ilmenite-type MgGeO3
functional: r2SCAN
average phonon frequency of the Mg atoms: 335 cm^-1
average phonon frequency of the Ge atoms: 289 cm^-1
average phonon frequency of the O atoms: 505 cm^-1

rhombohedral HgCdTeS (R3m, #160)
functional: r2SCAN+SOC
remark: The undoped crystal's own electrons and holes change the coefficient by 10 μV/K or more up to 10¹⁹ per cm³ at 300 K, up to 10¹⁹ at 600 K and up to 10²⁰ at 900 K, and the second set's often at heavier doping and lower temperature too. Those values, of which some even have their sign reversed, hang on the gap, and on giving electrons and holes the same relaxation time. r2SCAN can close a real gap. HSE06 gives these bands a gap of 0.04 eV
undoped electrical conductivity over relaxation time at room temperature: 0.74 ×10¹⁸ per Ω m s
undoped electrical conductivity over relaxation time at 600 K: 2.1 ×10¹⁸ per Ω m s
undoped electrical conductivity over relaxation time at 900 K: 3.8 ×10¹⁸ per Ω m s

tetragonal HgBeSe2 (I-42d, #122)
functional: r2SCAN
temperature derivative of thermal pressure in the a direction at room temperature: 1.7 MPa/K
compressive thermal stress along b per unit temperature rise in a fixed cell at room temperature: 1.7 MPa/K
thermal pressure coefficient along the c axis at room temperature: 1.5 MPa/K

tetragonal SrDy2Al2O7 (I4/mmm, #139)
functional: r2SCAN
ε_inf: 3.83
ionic contribution to the dielectric constant: 19.1
real part of the refractive index: 1.96
birefringence magnitude: 0.007
sub-bandgap reflectance: 0.105
electronic polarizability αe: 15.4 Å³ per formula unit

cubic SrSi2
functional: r2SCAN+SOC
remark: The undoped crystal's own electrons and holes change the coefficient by 10 μV/K or more up to 10²⁰ per cm³ at 300 K, up to 10²⁰ at 600 K and up to 10²⁰ at 900 K, and the second set's often at heavier doping and lower temperature too. Those values hang on the overlap, and on giving electrons and holes the same relaxation time. r2SCAN can close a real gap. HSE06 gives these bands a gap of 0.05 eV
undoped electrical conductivity over relaxation time at room temperature: 10 ×10¹⁸ per Ω m s
undoped electrical conductivity over relaxation time at 600 K: 20 ×10¹⁸ per Ω m s
undoped electrical conductivity over relaxation time at 900 K: 28 ×10¹⁸ per Ω m s

orthorhombic Ag2SiTe2Se (Cmc2_1, #36)
functional: r2SCAN and r2SCAN+rVV10
largest linear electro-optic coefficient: 6.93 pm/V
(n³r)_max: 220 pm/V
largest electro-optic n³r normalised to the permittivity along the field: 17.9 pm/V

SrZn(OH)4·H2O (P-1)
functional: r2SCAN
static k value: 6.2

trigonal Li2ZrN2 (P-3m1, #164)
functional: r2SCAN
maximum phonon frequency: 702 cm^-1
frequency of the highest longitudinal optical (LO) mode at the Γ point: 693 cm^-1
mean phonon frequency: 416 cm^-1
Debye characteristic temperature from the first moment of the phonon spectrum: 798 K
maximum phonon gap: 0 cm^-1
zero-point vibrational energy: 77.4 meV/atom

triclinic Cd(CH4N2S)2(SCN)2 (P-1, #2)
functional: r2SCAN+rVV10
remark: without LO-TO splitting
top zone-centre optical mode: 3553 cm^-1

tetragonal RbLiS (P4/nmm, #129)
functional: r2SCAN
single-axis rms displacement u_rms (Rb, 0 K): 0.052 Å
single-axis rms displacement u_rms (Li, 0 K): 0.092 Å
single-axis rms displacement u_rms (S, 0 K): 0.058 Å

triclinic CrW3O12 (P1, #1), p-type conduction
functional: HSE06+SOC
max. power factor/τ (T = 300 K): 20 ×10¹⁰ W/(m K² s)
max. power factor/τ (T = 600 K): 42 ×10¹⁰ W/(m K² s)
max. power factor/τ (T = 900 K): 51 ×10¹⁰ W/(m K² s)

monoclinic Zn2Sn2As3P (C2, #5)
functional: r2SCAN+SOC
remark: The undoped crystal's own electrons and holes change the coefficient by 10 μV/K or more up to 10¹⁸ per cm³ at 600 K and up to 10¹⁹ at 900 K, and the second set's often at heavier doping and lower temperature too. Those values hang on the gap, and on giving electrons and holes the same relaxation time. r2SCAN usually makes a gap too narrow. HSE06 gives these bands a gap of 0.95 eV
smallest principal value of intrinsic σ/τ at room temperature: 2.8e-05 ×10¹⁸ per Ω m s
smallest principal value of intrinsic σ/τ at 600 K: 0.014 ×10¹⁸ per Ω m s
smallest principal value of intrinsic σ/τ at 900 K: 0.15 ×10¹⁸ per Ω m s

tetragonal Zn3CoFe8O16 (P-4m2, #115), at T = 300 K
functional: r2SCAN+U
a-axis phonon thermal conductivity κph: 20 W/(m K)
b-axis lattice thermal conductivity: 20 W/(m K)
κ_lat (c axis): 20 W/(m K)

hexagonal CaZnSn (P6_3/mmc, #194)
functional: r2SCAN+SOC
remark: The undoped crystal's own electrons and holes change the coefficient by 10 μV/K or more up to 10²⁰ per cm³ at 300 K, up to 10²⁰ at 600 K and up to 10²⁰ at 900 K, and the second set's often at heavier doping and lower temperature too. Those values, of which some even have their sign reversed, hang on the overlap, and on giving electrons and holes the same relaxation time. r2SCAN can close a real gap. HSE06 gives these bands no gap
thermoelectric power of the undoped crystal at room temperature: -32 μV/K
thermoelectric power of the undoped crystal at 600 K: -52 μV/K
thermoelectric power of the undoped crystal at 900 K: -57 μV/K

SrCuSbOSe2 (P21/m)
functional: r2SCAN+SOC
remark: The undoped crystal's own electrons and holes change the coefficient by 10 μV/K or more up to 10¹⁸ per cm³ at 900 K, and the second set's often at heavier doping and lower temperature too. Those values hang on the gap, and on giving electrons and holes the same relaxation time. r2SCAN usually makes a gap too narrow. HSE06 gives these bands a gap of 1.78 eV
undoped electrical conductivity over relaxation time at 600 K: 0.00016 ×10¹⁸ per Ω m s
undoped electrical conductivity over relaxation time at 900 K: 0.012 ×10¹⁸ per Ω m s

C15 TaCo2
functional: r2SCAN
single-axis rms displacement u_rms (Ta, 0 K): 0.031 Å
single-axis rms displacement u_rms (Co, 0 K): 0.037 Å

rhombohedral Sr7CaPd2O12 (R32, #155), at T = 300 K
functional: r2SCAN
intragrain lattice thermal conductivity along a for a grain size of 100 nm: 2.7 W/(m K)
single-grain lattice thermal conductivity κl (b axis, 100 nm grain): 2.7 W/(m K)
lattice thermal conductivity κL of an individual 100 nm crystallite along the c axis: 3.4 W/(m K)

tetragonal AgGaSiO4 (I-4, #82), CB electrons
functional: HSE06+SOC
S (900 K, doping 1e+18 cm⁻³): -522 μV/K
S (900 K, doping 1e+19 cm⁻³): -326 μV/K
S (900 K, doping 1e+20 cm⁻³): -146 μV/K

tetragonal La2SeSF2 (P4mm, #99), at T = 300 K
functional: r2SCAN
intragrain lattice thermal conductivity along a for a grain size of 100 nm: 2.7 W/(m K)
single-grain lattice thermal conductivity κl (b axis, 100 nm grain): 2.7 W/(m K)
lattice thermal conductivity κL of an individual 100 nm crystallite along the c axis: 2.2 W/(m K)

CsGdMnSe3 (Cmcm), at 300 K
functional: r2SCAN+rVV10
intragrain lattice thermal conductivity along a for a grain size of 100 nm: 1.9 W/(m K)
single-grain lattice thermal conductivity κl (b axis, 100 nm grain): 0.49 W/(m K)
lattice thermal conductivity κL of an individual 100 nm crystallite along the c axis: 1.2 W/(m K)

tetragonal CrGeWO6 (P4_2nm, #102), at T = 300 K
functional: r2SCAN+U
median mean free path of heat-carrying phonons: 160 nm
median group velocity vg of the heat carriers: 3.7 km s⁻¹
κ-weighted median phonon relaxation time: 35 ps

tetragonal YOs2Si2 (I4/mmm, #139)
functional: r2SCAN
shortest Os–Si bond length: 2.38 Å
shortest Y–Os bond length: 3.18 Å

orthorhombic TmVO3
functional: HSE06
ε_inf: 4.64
real part of the refractive index: 2.15
birefringence magnitude: 0.067
sub-bandgap reflectance: 0.134
electronic polarizability αe: 7.12 Å³ per formula unit

orthorhombic AgAlTe2 (Pmn2_1, #31)
functional: r2SCAN+rVV10
cell volume per atom: 30.5 Å^3/atom
measured: AgAlTe2 (I-42d): volume 29.31 Å³/atom (diffraction)

rhombohedral CoO2H (R-3m, #166)
functional: r2SCAN+U
remark: has imaginary modes
ε_inf: 5.36
real part of the refractive index: 2.32
birefringence magnitude: 0.214
sub-bandgap reflectance: 0.158
electronic polarizability αe: 4.29 Å³ per formula unit
highest polar longitudinal optical phonon frequency: 1856 cm^-1

hexagonal Mg2Mo3O8 (P6_3mc, #186)
functional: r2SCAN
lattice dilation term of the bandgap temperature coefficient at room temperature: -0.01 meV/K
band gap shift due to zero-point lattice expansion: -4 meV
lattice-expansion term of the band-gap renormalisation at room temperature: -5 meV

hexagonal SmAgPb (P6_3mc, #186)
functional: HSE06
undoped thermopower at room temperature with ∇T along a: -13 μV/K
undoped thermopower at 600 K with ∇T along a: -21 μV/K
undoped thermopower at 900 K with ∇T along a: -24 μV/K
c-axis Seebeck coefficient αc (undoped, T = 300 K): -21 μV/K
c-axis Seebeck coefficient αc (undoped, T = 600 K): -37 μV/K
c-axis Seebeck coefficient αc (undoped, T = 900 K): -46 μV/K

orthorhombic CsPSeS2 (Immm, #71), at T = 300 K
functional: r2SCAN+rVV10
intragrain lattice thermal conductivity along a for a grain size of 100 nm: 1.0 W/(m K)
single-grain lattice thermal conductivity κl (b axis, 100 nm grain): 0.34 W/(m K)
lattice thermal conductivity κL of an individual 100 nm crystallite along the c axis: 0.53 W/(m K)

monoclinic NH4BAsO4F (Cc, #9), p-type conduction
functional: r2SCAN+SOC
remark: The holes are so heavy that they may hop rather than move in bands, which the calculation assumes
max. power factor/τ (T = 300 K): 4.9 ×10¹⁰ W/(m K² s)
max. power factor/τ (T = 600 K): 4.4 ×10¹⁰ W/(m K² s)
max. power factor/τ (T = 900 K): 4.5 ×10¹⁰ W/(m K² s)

hexagonal PrCuSn (P6_3/mmc, #194), p-type conduction
functional: r2SCAN+SOC
remark: The undoped crystal's own electrons and holes change the coefficient by 10 μV/K or more up to 10²¹ per cm³ at 300 K, up to 10²¹ at 600 K and up to 10²¹ at 900 K, and the second set's often at heavier doping and lower temperature too. Those values, of which some even have their sign reversed, hang on the overlap, and on giving electrons and holes the same relaxation time. r2SCAN can close a real gap. In the DFT code and without spin-orbit coupling, HSE06 gives these bands no gap
S (300 K, doping 1e+18 cm⁻³): -6 μV/K
S (300 K, doping 1e+19 cm⁻³): -6 μV/K
S (300 K, doping 1e+20 cm⁻³): -6 μV/K
S (300 K, doping 1e+21 cm⁻³): -6 μV/K

cubic TmRh3C (Pm-3m, #221), p-type conduction
functional: HSE06
S (600 K, doping 1e+18 cm⁻³): -5 μV/K
S (600 K, doping 1e+19 cm⁻³): -5 μV/K
S (600 K, doping 1e+20 cm⁻³): -1 μV/K
S (600 K, doping 1e+21 cm⁻³): 62 μV/K

trigonal CaMg2N2 (P-3m1, #164)
functional: r2SCAN
remark: without LO-TO splitting
top zone-centre optical mode: 517 cm^-1